La2GaAl2Ge in P-6m2 by MS1 => calculated E_gap 0.0 eV
Nb4CSb2P in P-3m1 by hybrid DFT (HSE06) => calculated E_gap 0.0 eV
TaPt in Pmma, uniaxial strain ε = -1% along [001] by hybrid DFT (HSE06) => calculated E_gap 0.0 eV [expt.: unstrained TaPt (phase not stated): band gap 0 eV (a metal, no gap)]
ordered HgSe0.5Te0.5 in R3m, ε_biax = +3% in the (11-20) plane by hybrid DFT (HSE06) => calculated E_gap 0.0 eV
ScTiN in P3m1 by hybrid DFT (HSE06) => calculated E_gap 0.0 eV
CaScCu2Si2 in P-3m1, using the CaScCu2Ge2 cell parameters by hybrid DFT (HSE06) => calculated E_gap 0.0 eV
LaPdIrGe2 in I-4m2 by hybrid DFT (HSE06) => calculated E_gap 0.0 eV
Ba3MgO4 in R-3c by HSE12s => calculated E_gap 3.6 eV
TaMo4 in R-3m by DFT (LDA) => calculated E_gap 0.0 eV
Pt3Se8 in R-3 by HISS => calculated E_gap 0.0 eV
Li3MoO3F3 in R3 by DFT-PBEsol => calculated E_gap 4.0 eV
CaZnMo2O8 in I-4 by hybrid DFT (HSE06) => calculated E_gap 3.9 eV
MgZn2O3 in I-4m2, ε_biax = -1.5% in the (110) plane by HSE12s => calculated E_gap 3.6 eV [expt.: MgZn2O3 (alloy, P63mc): band gap 3.99 eV (film, optical transmission)]
ordered Al0.5Sc0.5N in C2/m by DFT (LDA) => calculated E_gap 0.6 eV
Ba2Sr2AsSbBr2 in P2/m by TASK => calculated E_gap 2.1 eV
CoNiGeSi in Pmc2_1 by HISS => calculated E_gap 0.0 eV
ordered Al0.5In0.5Sc in Cmcm by HSEsol => calculated E_gap 0.0 eV
ordered Mg0.75Zn0.25Se in R-3m, 5 GPa by RS-DDH => calculated E_gap 1.9 eV
B2PAs in P-4m2, ε_biax = -1.5% in the (100) plane by hybrid DFT (HSE06) => calculated E_gap 1.6 eV
ilmenite-type CaSnO3, uniaxial strain ε = -1% along [11-20] by CAM-B3LYP => calculated E_gap 8.0 eV [expt.: unstrained CaSnO3 (R-3): band gap 4.4 eV (powder, optical absorption)]
InPS3Se in P1, +1.5% uniaxial strain along [001] by HISS => calculated E_gap 3.6 eV
BaCdSnO4 in Pmc2_1 by hybrid DFT (HSE06) => calculated E_gap 3.1 eV
ordered In0.2Al0.8N in Imm2 by hybrid DFT (HSE06) => calculated E_gap 3.4 eV [expt.: In0.2Al0.8N (alloy, P63mc): band gap 4.44 eV (film, in the basal plane, 300 K, spectroscopic ellipsometry)]
1T-SnSSe, uniaxial ε_[11-20] = +3%, ε_⊥ = 0 by DD-r2SCANH => calculated E_gap 1.6 eV [expt.: SnSSe (alloy, P-3m1): band gap 1.59 eV (nanostructure, diffuse reflectance)]